Computed values

Compound & Space group & Case & observed & Method & Remark & Result \\
\hline
In$_2$PbICl$_5$ & P1, triclinic & - & - & r2SCAN & - & calculated bandgap energy 2.52 eV \\
CuIn$_3$P$_2$S$_2$ & P-4m2, tetragonal & - & - & r²SCAN+D3(BJ)-ATM & - & ΔE$_f$ -0.51 eV/atom \\
LaNi$_2$Mg & R-3m, rhombohedral & - & - & vdW-DF-C09 & - & N(E) within ~0.2 eV of E$_F$ 0.630 states/eV per atom; ⟨v$_F$⟩ 3.576 10⁵ m/s \\
InAlP$_2$ & I-42d, tetragonal & -1.5% equibiaxial strain in (001) & Al0.5In0.5P (alloy, F-43m): smallest direct gap = 2.69 eV (film, 5 K) & HISS+SOC & - & calculated direct gap E$_g$,dir 2.659 eV; energy relative to the unstrained structure 4.133 meV atom⁻¹; avg. in-plane stress (+ = tension) -1.988 GPa \\
Zr2CN4 & P-3m1 & - & - & PBEsol & - & ΔE$_f$ -1.22 eV/atom \\
GeSi$_3$ & I-42d, tetragonal & uniaxially strained by -3% along [100] & - & MACE-MPA-0 (machine-learned potential) & - & lowest ω$_{opt}$(Γ) (< 0 if imaginary) 123.4 cm^-1 \\
Cd2Zr3O8 & C2/m & - & - & r2SCAN & - & calculated bandgap energy 3.79 eV \\
MgHg4STe4 & I-4m2 & +0.75% biaxial strain in the (001) plane & - & PBEsol & - & calculated direct gap E$_g$,dir 0.170 eV \\
CuAu-ordered Ga2AsP & P-4m2 & - & - & r²SCAN+D3(BJ) & - & mixing enthalpy with respect to F-43m GaP and F-43m GaAs 6.932 meV atom⁻¹ \\
Ag$_2$AlBTe$_3$Se & P1, triclinic & - & - & r2SCAN & - & incompressibility 55 GPa \\
In$_6$GaPAs$_6$ & R3m, rhombohedral & - & - & HSE12 & - & calculated direct gap E$_g$,dir 0.521 eV \\
W$_2$RuAg & Cmmm, orthorhombic & - & - & PBEsol & - & speed of sound (longitudinal, polycrystalline) 5.277 km s⁻¹; polycrystalline shear wave velocity 2.756 km s⁻¹; Θ$_D$ (elastic) 371.7 K \\
MgTi$_2$Pt$_2$ & Immm, orthorhombic & - & - & PET-OMat-S (machine-learned potential) & - & ΔE$_f$ -0.67 eV/atom \\
ZnGe2O5 & C2/c & - & - & HSE06 & without LO-TO splitting & highest Γ-point phonon frequency 902 cm^-1 \\
CaZn$_3$SeTe$_3$ & R3m, rhombohedral & under 2 GPa & - & DD-RSH-CAM & - & calculated bandgap energy 2.91 eV \\
TlScCdF6 & P312 & - & - & LDA & doubtful: it relaxed to a cell whose proportions differ from the given one's by over 8% & ΔE$_f$ -2.97 eV/atom \\
Hg4ZnSeTe4 & R3m & - & - & PET-OMAD-S (machine-learned potential) & - & elastic stiffness c44 11.05 GPa; ν$_{VRH}$ 0.365; speed of sound (longitudinal, polycrystalline) 2.826 km s⁻¹; polycrystalline shear wave velocity 1.304 km s⁻¹; Θ$_D$ (elastic) 137.6 K \\
Ba$_2$PdO$_4$ & Cmmm, orthorhombic & - & - & SevenNet-l3i5 (machine-learned potential) & - & incompressibility 72 GPa \\
Ca2In3GaTe8 & Pm & +3.6% biaxial strain in the (010) plane, other dimensions held & - & GW (G0W0@r²SCAN) & - & calculated direct gap E$_g$,dir 1.991 eV \\
HfZrTi$_2$Nb$_2$N$_6$ & Amm2, orthorhombic & - & - & LAK & - & N(E) within ~0.4 eV of E$_F$ 0.396 states/eV per atom \\
Al$_2$TeSBr$_2$ & P-1, triclinic & - & - & rVV10 & - & mean atomic volume 29.6 A^3/atom \\
Zr$_6$Ti$_4$ZnAg & I4/mmm, tetragonal & - & - & PBEsol & - & incompressibility 105 GPa \\
tetragonal LaVO$_4$ & - & - & - & vdW-DF2 & - & ΔE$_f$ -3.45 eV/atom \\
TiCu$_3$S$_4$ & I-42m, tetragonal & - & - & PBEsol & doubtful & room-temperature resistivity 520.6 μΩ·cm \\
HfSnPtSe5S & P1 & - & - & rVV10 & - & mean atomic volume 25.3 A^3/atom \\
CaScCu$_2$Ga$_2$ & P-3m1, trigonal & - & - & HSE12 & - & lowest ω$_{opt}$(Γ) (< 0 if imaginary) 91.84 cm^-1 \\
L12 TiNi$_3$ & - & - & TiNi3 (P63/mmc): volume = 11.67 Å³/atom (diffraction) & HSE06 & - & mean atomic volume 11.3 A^3/atom \\
Pb$_2$Sn$_2$SeTe$_3$ & R3m, rhombohedral & +0.5% equibiaxial strain in (0001) & - & MACE-MPA-0 (machine-learned potential) & - & lowest ω$_{opt}$(Γ) (< 0 if imaginary) 22.91 cm^-1 \\
Ge7Si5C2 & R3m & - & - & r2SCAN & - & lowest ω$_{opt}$(Γ) (< 0 if imaginary) 46.58 cm^-1 \\
Sc$_2$S$_2$O$_6$ClF & Pm, monoclinic & - & - & PBEsol & - & mean atomic volume 16.0 A^3/atom \\
YCu$_2$GeP & I4mm, tetragonal & - & - & PBEsol & - & mean atomic volume 15.5 A^3/atom \\
Rh2In3 & P-3m1 & at 16 GPa & - & HSE03 & without LO-TO splitting & highest Γ-point phonon frequency 242 cm^-1 \\